First-principles data

Calculations on rock-salt CaO (#225) with r2SCAN0 (remark: without LO-TO splitting) yield a highest optical phonon frequency at Γ of 297 cm-1. In the lab, it shows a highest zone-centre phonon of 295 cm⁻¹ (infrared dielectric response).

With r2SCAN, we obtain for CdI2-type CoBr$_2$ a net magnetization of 1.00 Bohr magnetons per atom.

With PBE, we obtain for Tl$_2$O (#166) a heat of formation of -0.56 eV atom⁻¹. In the lab, it shows a formation enthalpy of -179 kJ/mol.

Calculations on Be$_4$B (#129) with vdW-DF3-opt2 yield a heat of formation of -0.03 eV atom⁻¹. As measured, it has a formation enthalpy of -18.8 kcal/mol (298 K).